Simulation summary

compound; space group; functional; lattice constant a [Å]; lattice constant b [Å]; lattice constant c [Å]; cell angle β [degrees]; measured
TaCl4; C2/m, monoclinic; r2SCAN-L; 12.133; 6.776; 8.339; 131.40; a = 11.898, b = 6.775, c = 8.145 Å (diffraction cell quoted from ICSD 402406, on the paper's own axes)